* zinc-blende boron nitride, +1% biaxial strain parallel to (001): RPBE volume 6.1 Å³ per atom [measured: unstrained BN (F-43m): volume = 5.91 Å³/atom (diffraction)]
* AlN (aluminum nitride), +1% biaxial strain parallel to (0001): LAK volume 10.6 Å³ per atom [measured: unstrained AlN (P63mc): volume = 10.43 Å³/atom (diffraction)]
* alpha-quartz silica (P3<sub>1</sub>21, trigonal), +2.4% uniaxial deformation along [0001]: PET-MAD-S 1.6 (machine-learned potential) volume 12.9 Å³ per atom [measured: unstrained SiO2 (P3221): volume = 12.56 Å³/atom (diffraction)]
* hcp magnesium: PBE volume 22.8 Å³ per atom [measured: volume = 23.79 Å³/atom (diffraction)]
* epsilon-titanium hydride (I4/mmm, tetragonal): r2SCAN+rVV10 volume 7.1 Å³ per atom [measured: volume = 7.25 Å³/atom (diffraction)]
* WMo (P21/m): PET-OMAD-S (machine-learned potential) volume 15.5 Å³ per atom
* hcp scandium (P6<sub>3</sub>/mmc, hexagonal): PET-OMAD-S (machine-learned potential) volume 23.6 Å³ per atom [measured: volume = 24.97 Å³/atom (diffraction)]
* NaCl-type sodium bromide, at 0.5 gigapascals: PBEsol volume 25.3 Å³ per atom [measured: NaBr (Fm-3m) at ambient pressure: volume = 26.64 Å³/atom (diffraction)]
* MoNbTaP<sub>3</sub> (P-6, hexagonal): PET-OMAD-S (machine-learned potential) volume 15.0 Å³ per atom
* Pd<sub>3</sub>Lu (Pm-3m, cubic): r2SCAN volume 16.7 Å³ per atom [measured: volume = 16.43 Å³/atom (diffraction)]
* Cu<sub>2</sub>AgPt (I-4m2, tetragonal): r2SCAN volume 14.0 Å³ per atom
* fluorite-type scandium dihydride (Fm-3m, cubic): PW91 volume 9.1 Å³ per atom [measured: volume = 9.12 Å³/atom (diffraction)]
* MgTe (F-43m): PET-OMAD-S (machine-learned potential) volume 33.4 Å³ per atom [measured: MgTe (P63mc): volume = 32.42 Å³/atom (diffraction)]
* Au<sub>2</sub>LaB<sub>2</sub> (I4/mmm, tetragonal): optB88-vdW volume 16.3 Å³ per atom
* half-Heusler titanium cobalt antimonide (F-43m, cubic): LDA volume 15.9 Å³ per atom
* rhombohedral germanium telluride, -2% biaxial strain parallel to (0001): PW91 volume 27.5 Å³ per atom [measured: unstrained GeTe (Fm-3m): volume = 26.81 Å³/atom (diffraction)]